Calculated properties

Crystal & Space group & System & Theory & Remark & Result & experiment \\
\hline
AlGa3Sb2As2 & R3m & - & AK13 & - & direction-averaged hole mass m$_h$ (harmonic mean) 0.141 m_0 & - \\
NiPS$_3$ (nickel hexathiohypodiphosphate) & No. 12 & - & rev-vdW-DF2 & - & direction-averaged hole mass m$_h$ (harmonic mean) 0.760 m_0; largest local magnetic moment (spin contribution) 1.038 μ_B & ordered moment = 1.05 μB (monoclinic layered honeycomb, for Ni, quoted from earlier experiment) \\
CAtN & No. 160 & on the lattice of CIN & TASK & doubtful & direction-averaged hole mass m$_h$ (harmonic mean) 1.388 m_0 & - \\
Ba$_4$Zn$_2$PNAs$_2$ & No. 6 & -0.5% biaxial strain in the (001) plane & BLYP+D3(BJ) & - & direction-averaged hole mass m$_h$ (harmonic mean) 0.264 m_0 & - \\